formula & symmetry & case & functional & remark & result & lab value \\
\hline
ytterbium iron oxide YbFe$_{2}$O$_{4}$ & R$\bar{3}$m & - & r2SCAN+U & - & magnetic moment per atom 0.00 μ_B/atom & - \\
C14 ScFe$_{2}$ & - & - & PBE0 & - & magnetic moment per atom 1.31 μ_B/atom & net moment 0.773 μB/atom (at 4 K, from magnetisation isotherms, on a powder) \\
mercury indium sulfide HgIn$_{2}$S$_{4}$ & Fd$\bar{3}$m & - & HSE06+D3 & - & theoretical E$_{g}$^dir 1.98 eV & smallest direct gap 1.75 eV (optical reflection) \\
inverse spinel MgFe$_{2}$O$_{4}$ & Imma & - & BLYP & the same as without the splitting, since it is a metal in BLYP & highest zone-center phonon frequency with LO-TO splitting 587 1/cm & - \\
orthorhombic CaBr$_{2}$ & - & - & optB86b-vdW & - & mean atomic volume 32.1 Å3/atom & volume 32.74 Å³/atom (diffraction) \\
L12 YPd$_{3}$ & Pm$\bar{3}$m & - & revPBE & - & lattice constant a 4.158 angstrom & a = 4.073 Å (diffraction) \\
Nb3Ir & Pm-3n & - & revPBE & - & mean atomic volume 17.4 Å3/atom & volume 16.92 Å³/atom (diffraction) \\
PbCuAsS3 & Pmn21 & on the r2SCAN structure & r2SCAN with independent particles and HSE06's gap, where absorption reaches 1 per μm & - & theoretical E$_{g}$,opt 2.21 eV & band gap 1.33 eV (295 K) \\
CaTi2O4-type MgCr$_{2}$O$_{4}$ & - & - & r2SCAN meta-GGA & - & K$_{0}$ 205 GPa & bulk modulus 185.4 GPa (with its pressure derivative fixed at 4, by x-ray diffraction under pressure) \\
GaNb4S8 & F-43m & - & GGA-PBEsol & - & formation enthalpy -1.09 eV/atom & - \\
LiH & Fm-3m & - & PET-OMAD, harmonic, on a structure that the potential relaxed and DFT didn't & - & TO(Γ) frequency 546 1/cm & zone-centre TO phonon 584 cm⁻¹ (table mostly at 300 K) \\
LiSrBO$_{3}$ & P2$_{1}$/c & - & PBE+D3 & - & lattice constant a 6.485 angstrom; lattice parameter b 6.685 angstrom; unit-cell parameter c 7.701 angstrom; beta 122.78 deg & a = 6.476, b = 6.684 Å (diffraction, on the paper's own axes) \\